Simulation summary

We ran rev-vdW-DF2 on SiTe (silicon monotelluride) (space group #36) (-0.75% uniaxial strain along [001]) and found that its E_strained − E_unstrained is 0.573 meV per atom and its longitudinal stress in uniaxial tension (+) or compression (−) is -0.688 GPa. When GaCoB₂O₆ (space group #148) (spins alternating (0001) planes) is calculated with SOGGA11, the largest atomic spin magnetic moment is 0.000 μB. We ran mBJ on KO (potassium peroxide) (space group #64) (remark: doubtful) and found that its harmonic mean of the directional hole effective masses is 7.672 m0. We ran r2SCAN on beta-beryllia (+3% biaxial strain in the (100) plane) and found that its volume is 7.4 Å3/atom. Experimentally, unstrained BeO (P42/mnm) has a volume of 6.97 Å³/atom (diffraction). When Sc₄Sb₂PSe (space group #123) is calculated with HSE06, the calculated band gap Eg is 0.00 eV. When Li3VSSe3 (space group R3m) is calculated with r2SCAN0, the calculated band gap Eg is 3.58 eV. We ran PBEsol on MnRuFeAl intermetallic (space group #216) (remark: not the ground state) and found that its density of states within about 0.2 eV of the Fermi energy is 0.323 states/eV per atom, its average electron speed at the Fermi level is 2.128 10⁵ m/s, its spin polarization around the Fermi energy is 70.30 %, its Hill shear modulus is 129.1 GPa, its Young's modulus E in the Hill approximation is 324.1 GPa and its C11 is 341.7 GPa. When the cadmium gallium oxide CdGa₄O₇ (space group #15) is calculated with PBEsol, the volume is 13.3 Å3/atom. When Sc₅In₃ intermetallic (space group #123) is calculated with r2SCAN, the density of states within about 0.2 eV of the Fermi energy is 1.004 states/eV per atom. We ran DD-RSH-CAM on C₆H₂B₂Cl₂O₄ (space group #2) (at 2 GPa) and found that its calculated band gap Eg is 5.74 eV. We ran r2SCAN on Hg₇Se₅Te₂ (space group #160) (-0.75% biaxial strain in the (0001) plane) and found that its volume is 31.1 Å3/atom. We ran r2SCAN on the indium tungsten oxide In₆WO₁₂ (space group #148) (-0.75% biaxial strain in the (11-20) plane) and found that its E_strained − E_unstrained is 1.310 meV per atom and its mean in-plane stress (negative in compression) is -2.010 GPa. We ran RPA@r2SCAN on PdCu intermetallic (space group #166) and found that its enthalpy of formation is -0.13 eV per atom. As measured, PdCu (Pm-3m) has a formation enthalpy of -25.3 kJ/mol. We ran r2SCAN on In5AlN6 (space group Pm) and found that its volume is 14.7 Å3/atom. We ran mBEEF on BeCN₂ (space group #122) (+0.75% biaxial strain in the (001) plane) and found that its calculated band gap Eg is 5.24 eV. We ran PBEsol on CaLi₂GeSe₄ (space group #121) (on the lattice of Li2PbGeSe4) and found that its C33 is 36.43 GPa, its C44 is 17.68 GPa, its νH is 0.309, its longitudinal acoustic velocity (polycrystalline average) is 3.656 km/s, its polycrystalline transverse sound velocity is 1.924 km/s and its θD from the mean sound velocity is 224.5 K.